First-principles data

## HgInAlSiAs4 (space group I-4)
HSE06 results
magnetic moment: 0.00 μB per atom

## Hf5C3N2 (space group R-3m)
r2SCAN results
mass density: 13.08 g/cm³
formation energy with respect to competing phases: 9 meV per atom
cohesive energy (E_coh): 7.95 eV per atom
total DOS at the Fermi energy: 0.18 per eV per atom

## strontium calcium orthosilicate (SrCaSiO4) (space group P21/c)
r2SCAN results
cell volume per atom: 12.9 Å3/atom
lab value: SrCaSiO4 (Pna21): volume = 13.21 Å³/atom (diffraction)

## LaNb2O6 (space group Pmma)
r²SCANh results
largest site-resolved magnetic moment: 0.12 μB
magnetization: 0.05 T